First-principles data

crystal; symmetry; case; theory; remark; ω_max(Γ) [1/cm]; measured
CdBe2S3; I-4m2; -; PET-OMAD-S (machine-learned potential); without LO-TO splitting; 604; -
AgAlCuPt; F-43m; -; SevenNet-l3i5 (machine-learned potential); without LO-TO splitting; 214; -
H2ILa; R-3m; +3% shear strain between [11-20] and [1-100]; rVV10; without LO-TO splitting; 1044; -
AgI6InNaY; R3; +2% biaxial strain in the (0001) plane; PET-MAD-S 1.6 (machine-learned potential); without LO-TO splitting; 154; -
CuLi3; Pmm2; -; PET-OMAD-S (machine-learned potential); without LO-TO splitting; 427; -
NiO3Sr2; Immm; -; PET-OMat-S (machine-learned potential); without LO-TO splitting; 512; -
Al3AsNP; P3m1; +1% uniaxial strain along [1-100]; DFT (r2SCAN); without LO-TO splitting; 715; -
AgI; Cmme; -; PET-OMAD-S+D3(BJ) (machine-learned potential); "doubtful: it relaxed to a cell whose proportions differ from the given one's by over 8%; without LO-TO splitting"; 222; AgI (P63mc): highest zone-centre phonon 112 cm⁻¹ (nanostructure, Raman scattering)
YNbO4 (yttrium orthoniobate); C2/m; -; DFT (PBEsol); without LO-TO splitting; 836; YNbO4 (M fergusonite (monoclinic), C2/c): highest zone-centre phonon 832 cm⁻¹ (Raman-active modes only, Raman spectroscopy)
Cl2CuK; I-42d; -; hybrid DFT (HSE06); without LO-TO splitting; 245; -
Pd2Ni4ZnCd5; I4/mmm; at 3 GPa; PET-OMAD-S (machine-learned potential); without LO-TO splitting; 242; -
As2CoLaRu; I-4m2; -; hybrid DFT (HSE06); without LO-TO splitting; 310; -
cubic perovskite BaMoO3; Pm-3m; +2.4% biaxial strain in the (001) plane; DFT (r2SCAN); without LO-TO splitting; 565; -
ISeY; Pmmn; -3% biaxial strain in the (001) plane; optB88-vdW; without LO-TO splitting; 233; -
CdCs2HgSb2; P-6m2; -; PET-MAD-S 1.6 (machine-learned potential); without LO-TO splitting; 157; -
AsBiK2Li4; Pmm2; -; DFT (PBEsol); without LO-TO splitting; 422; -
Co3O5Sr2; Immm; -; DFT (PBEsol); without LO-TO splitting; 598; -
O5PbZnZr; P-1; -; DFT (PBEsol); without LO-TO splitting; 693; -
Al2GaIn3N6; P3m1; +2.4% biaxial strain in the (0001) plane, other dimensions held; DFT (r2SCAN); without LO-TO splitting; 771; -
NiPt2Zr; P4/mmm; -; DFT (r2SCAN); without LO-TO splitting; 198; -
MgNb2O6; Pbcn; -; DFT (r2SCAN); without LO-TO splitting; 907; MgNb2O6 (Pbcn): highest zone-centre phonon 906.8 cm⁻¹ (powder, doped, Raman)
Pt4S3Se5; P3m1; +1% biaxial strain in the (0001) plane; r²SCAN+D3(BJ); without LO-TO splitting; 316; -
BaCaO6RaS; F-43m; -; vdW-DF2; without LO-TO splitting; 595; -
AgAuCl6; R-3; -1.5% biaxial strain in the (0001) plane, other dimensions held; DFT (r2SCAN); without LO-TO splitting; 312; -
ordered Zr0.5Ti0.5Si; P2_1/m; -; PET-OMat-S (machine-learned potential); without LO-TO splitting; 409; -
Au3Te4V; P-43m; on the lattice of Ag3VTe4; rev-vdW-DF2; without LO-TO splitting; 224; -
CaGaPt2Si; I4mm; -; hybrid DFT (HSE06); without LO-TO splitting; 384; -
AsGaNa; C2/m; -1% biaxial strain in the (001) plane; PET-OMat-S (machine-learned potential); without LO-TO splitting; 244; -
Au2Ti; I4/mmm; +1.6% uniaxial strain along [100]; DFT (r2SCAN); without LO-TO splitting; 220; -
Cu2ZnPbSe4; I-4; at 6 GPa; PET-OMat-S (machine-learned potential); without LO-TO splitting; 239; -
WC-type NbN; P-6m2; -1% uniaxial strain along [11-20]; hybrid DFT (HSE06); without LO-TO splitting; 565; -
ZrCo2As2; I4/mmm; -; DFT (r2SCAN); without LO-TO splitting; 322; -